HSE06 gives Ta<sub>2</sub>Au<sub>2</sub>C (space group #166) a calculated bandgap of 0.00 eV.

mBEEF predicts that C<sub>6</sub>H<sub>2</sub>Cl<sub>4</sub> (space group #14) has a calculated bandgap of 3.86 eV.

HSE06 gives SrLi<sub>6</sub>Zn<sub>4</sub> (space group #187) (same cell size and shape as SrMg<sub>6</sub>Zn<sub>4</sub>) a calculated bandgap of 0.00 eV.

r2SCAN gives Co3Pd5 (space group P4/mmm) a calculated bandgap of 0.00 eV.

HSE06 predicts that BaRhBiO6 (space group P-31c) has a calculated bandgap of 1.30 eV.

rev-vdW-DF2 predicts that ordered Zr<sub>0.5</sub>Ti<sub>0.5</sub>S<sub>2</sub> (space group #10) ((100)-plane biaxial strain: +1.5%) has a calculated bandgap of 0.20 eV.

HSE12 predicts that CdZn<sub>2</sub>STe<sub>2</sub> (space group #21) (ε<sub>biax</sub> = +2% in the (001) plane, all other strains zero) has a calculated bandgap of 0.87 eV.

LDA predicts that ordered PuSe<sub>0.25</sub>S<sub>0.75</sub> (space group #221) ((001)-plane biaxial strain: +2.4%) has a calculated bandgap of 0.00 eV.

HSE06+D3 gives C<sub>2</sub>H<sub>8</sub>FN<sub>4</sub>O<sub>4</sub>P (space group #9) (uniaxial strain ε = -0.8% along [001]) a calculated bandgap of 6.68 eV.

LDA gives ZrMoSi (space group #139) a calculated bandgap of 0.00 eV.

r2SCAN gives Cd<sub>2</sub>Hg<sub>4</sub>Se<sub>3</sub>Te<sub>3</sub> (space group #156) a calculated bandgap of 0.00 eV.

r2SCAN gives MoNiCu<sub>5</sub> (space group #8) (same cell size and shape as CoNiCu<sub>5</sub>) a calculated bandgap of 0.00 eV.

LDA (VWN) gives InCuAl2O4 (space group P-6m2) (remark: doubtful: the result may owe much to the strain of another method's geometry) a calculated bandgap of 0.00 eV.

WC gives ScHf<sub>4</sub>Fe<sub>5</sub> (space group #123) a calculated bandgap of 0.00 eV.

B3PW91 gives Ba<sub>2</sub>CuAgSb<sub>2</sub> (space group #187) a calculated bandgap of 0.89 eV.

PBEsol predicts that Hf<sub>2</sub>ScN (space group #194) ((10-10)-plane biaxial strain: +1.5%) has a calculated bandgap of 0.00 eV.

TPSSh gives BiZnPTe (space group #166) a calculated bandgap of 0.95 eV.

r2SCAN+D3(BJ) predicts that SnS<sub>2</sub> (space group #187) has a calculated bandgap of 0.61 eV. In the lab, SnS2 (2H polytype, hexagonal layered, P-3m1) shows a band gap of 2.25 eV (single crystal, 300 K, FTIR optical absorption).

HSE06 predicts that Cu<sub>2</sub>Ge<sub>2</sub>PBi<sub>3</sub> (space group #5) has a calculated bandgap of 0.00 eV.

vdW-DF-C09 gives Ag<sub>3</sub>CuSe<sub>2</sub> (space group #155) (ε<sub>biax</sub> = -1.5% in the (11-20) plane, all other strains zero) a calculated bandgap of 0.00 eV.

sX-LDA gives C<sub>5</sub>H<sub>7</sub>Br<sub>2</sub>N<sub>5</sub> (space group #62) a calculated bandgap of 3.32 eV.

mBJ predicts that Ba<sub>3</sub>HfMn<sub>2</sub>O<sub>9</sub> (space group #164) ([0001]–[11-20] shear strain: +3%) has a calculated bandgap of 2.11 eV.

HSE06 gives HgZnSSe (space group Cm) a calculated bandgap of 1.15 eV.

HSE06 gives ScPtCo<sub>2</sub> (space group #123) (parallel spins) a calculated bandgap of 0.00 eV.

HSE06 gives Sr2PtCu (space group P63/mmc) (-1.5% biaxial strain in the (0001) plane) a calculated bandgap of 0.00 eV.

PBEsol+SOC predicts that VZnGa (space group #194) (under an applied pressure of 3 GPa) has a calculated bandgap of 0.00 eV.

HSE06 predicts that CuGa<sub>2</sub>PS<sub>2</sub> (space group #119) (under uniaxial strain of +4.5% in the [001] direction, other dimensions fixed) has a calculated bandgap of 1.52 eV.

revM06 gives hexagonal SrNiO3 (space group P63/mmc) (at 6 GPa) a calculated bandgap of 4.99 eV.

HSE06+D3(BJ) predicts that C<sub>4</sub>H<sub>12</sub>F<sub>4</sub>O<sub>2</sub>Se<sub>2</sub>Sn<sub>2</sub> (space group #2) has a calculated bandgap of 4.74 eV.

HSE06 predicts that WZrTiSe6 (space group Cm) has a calculated bandgap of 0.00 eV.

WC gives Sr<sub>9</sub>Cd<sub>4</sub>Bi<sub>9</sub> (space group #55) ((010)-plane biaxial strain: +2%) a calculated bandgap of 0.00 eV.

PBEsol gives Ni<sub>2</sub>Pd<sub>8</sub>Ga (space group #12) a calculated bandgap of 0.00 eV.